DFT results

| compound | space group | system | measured | method | result |
|---|---|---|---|---|---|
| Hg₂NiWO₆ | P312 | - | - | r2SCAN+U | formation energy -1.06 eV/atom |
| BiTeF | P6₃mc | - | - | HSE | calculated band gap 1.58 eV |
| Zr₂RhH₄ | I4/mcm | - | - | r²SCAN | formation energy -0.47 eV/atom |
| Cs2CuHg2O4 | P-1 | - | - | r2SCAN+rVV10 | formation energy -0.91 eV/atom |
| Ag₂SiP₂ | I4̄2d | - | - | r²SCAN | magnetic moment 0.00 μB/atom |
| RbBaI₃ | Pnma | - | - | r²SCAN | density 3.84 g/cm³; energy above competing phases 38 meV/atom; cohesive energy 3.23 eV/atom |
| MgPtB | P213 | no spin | - | GGA-PBE | formation energy -0.33 eV/atom |
| Rb₂AgMnF₆ | I4/mmm | - | - | r2SCAN+U | magnetic moment 0.40 μB/atom |
| Cs₂ZnSiS₄ | C2 | - | - | HSE | calculated least direct gap 4.67 eV |
| Li₃LuO₃ | P2₁/m | - | - | HSEsol | formation energy -2.56 eV/atom |
| Lu(OH)2Cl | P21/m | - | volume = 11.46 Å³/atom (140 K, diffraction) | GGA-PBE | volume 11.9 Å³/atom |
| LaNi₂H₆ | P6/mmm | - | - | r²SCAN | calculated band gap 0.00 eV |
| Rh₃PdSi₄ | R3 | ISPIN = 1 | - | r²SCAN | calculated band gap 0.00 eV |
| LiCr₂O₄ | Pmc2₁ | - | - | r2SCAN+U | density 4.36 g/cm³; energy above competing phases 11 meV/atom |
| CoRuP | Pnma | - | - | LDA | density 9.57 g/cm³; states at Fermi level 1.07 per eV per atom |
| Y₅Ru₄C₈I₂ | C2/m | - | - | GGA-PBE | volume 18.0 Å³/atom |
| NiMnAl₂O₆ | R3 | compare: mixture | - | RPBE | volume in RPBE 9.38 Å³ per atom; formation energy in RPBE -1.955 eV per atom; largest moment on an atom in RPBE 2.39 μB |
| K2NaVO4 | C2/m | - | - | r²SCAN | volume 16.0 Å³/atom |
| MnCrRh₂O₆ | P1 | - | - | r2SCAN+U | volume 10.3 Å³/atom |
| SrC₂ | Pa3̄ | - | SrC2 (I4/mmm): formation enthalpy = -18 kcal/mol, or -0.26 eV/atom (298 K) | GGA-PBE | formation energy 0.04 eV/atom |
| LuCo₂Al | Fm3̄m | - | - | LDA | magnetic moment 0.00 μB/atom |
| CoScAlO4 | R3m | - | - | r2SCAN+U | formation energy -2.96 eV/atom |
| LaNi₂B₆ | Immm | - | - | r²SCAN | bulk modulus 213 GPa |
| Pt₂InSe₃ | R3̄m | - | - | r²SCAN | volume 23.9 Å³/atom |
| Ti2VB6 | P6/mmm | - | - | r²SCAN | Young's modulus 592 GPa |
| TaCoSb | F-43m | - | - | r²SCAN | magnetic moment 0.00 μB/atom |
| TiTa₃Nb₂Sn₂ | Pmm2 | - | - | GGA-PBE | magnetic moment 0.00 μB/atom |
| TiNi₃ | R3̄m | - | TiNi3 (DO24, P63/mmc): formation enthalpy = -140 kJ/mol, or -0.36 eV/atom | GGA-PBE | formation energy -0.48 eV/atom |
| LaB₆ | Pm3̄m | - | - | GGA-PBE | magnetic moment 0.00 μB/atom |
| Ba₂CrO₃ | Immm | - | - | r²SCAN | density 5.99 g/cm³; energy above competing phases 6 meV/atom; cohesive energy 5.24 eV/atom |
| Sc2Pt2Pb | P4/mbm | - | - | r²SCAN | formation energy -1.06 eV/atom |
| MgPaF6 | I4/m | - | - | r²SCAN | calculated least direct gap 1.82 eV |